{"compound": "SrYScTe4", "space_group": "P2/m, #10", "method": "r²SCAN", "volume [Å³/atom]": 34.9}
{"compound": "InSbTe3", "space_group": "P21/m, #11", "method": "r²SCAN+rVV10", "volume [Å³/atom]": 32.3}
{"compound": "Hf4NbC4", "space_group": "I4/m, #87", "method": "r²SCAN", "volume [Å³/atom]": 13.6}
{"compound": "NaCu3O2", "space_group": "Ibam, #72", "method": "r²SCANh", "volume [Å³/atom]": 12.7}
{"compound": "Ruddlesden-Popper Ca3Ti2O7", "method": "GGA-PBEsol", "volume [Å³/atom]": 11.8}
{"compound": "β-Ga2O3", "space_group": "C2/m, #12", "experiment": "volume = 10.44 Å³/atom (273 K, diffraction)", "method": "HSE", "volume [Å³/atom]": 10.5}
{"compound": "Rb16K7CrRh8Cl48", "space_group": "P1, #1", "method": "r²SCAN", "volume [Å³/atom]": 32.0}
{"compound": "GdAlO3 perovskite", "space_group": "Pnma", "experiment": "volume = 10.38 Å³/atom (295 K, diffraction)", "method": "HSE", "volume [Å³/atom]": 10.3}
{"compound": "SrCu2Zn3", "space_group": "Cmcm, #63", "method": "r²SCAN", "volume [Å³/atom]": 17.6}
{"compound": "UMn", "space_group": "Fd-3m, #227", "method": "r²SCAN", "volume [Å³/atom]": 16.7}
{"compound": "C14 NbMn2", "method": "r²SCAN", "volume [Å³/atom]": 14.7}
{"compound": "Pm15ScSe8O48", "space_group": "P1, #1", "method": "r²SCAN", "volume [Å³/atom]": 12.9}
{"compound": "HfZr4O", "space_group": "C2/c", "method": "r²SCAN+rVV10", "volume [Å³/atom]": 19.6}
{"compound": "Nb3SbTe3", "space_group": "P21/m", "method": "r²SCAN+rVV10", "volume [Å³/atom]": 25.8}
{"compound": "perovskite-type CeRh3B", "experiment": "volume = 14.56 Å³/atom (diffraction)", "method": "r²SCAN+rVV10", "volume [Å³/atom]": 14.8}
{"compound": "FeNiSi", "space_group": "Pnma, #62", "method": "r²SCAN+rVV10", "volume [Å³/atom]": 11.3}